| formula | space group | case | theory | result | experiment |
|---|---|---|---|---|---|
| TaNbIr₂ | P4/mmm | (001)-plane biaxial strain: +1.6% | PBEsol | εzz (z normal to the (001) plane) -1.303 % | - |
| Ni₈GeSi₇ | Pm | (100)-plane biaxial strain: -1% | PBEsol | d_max from Ge to its first coordination shell 2.680 Å; εzz (z normal to the (100) plane) 0.993 % | - |
| Ta₂NbSi₃C₆ | P3m1 | - | PBE | E_form 0.0 eV per atom | - |
| AlB2-type HfB₂ | P6/mmm | - | PBE | V/N 10 Å^3/atom | volume = 9.90 Å³/atom (diffraction) |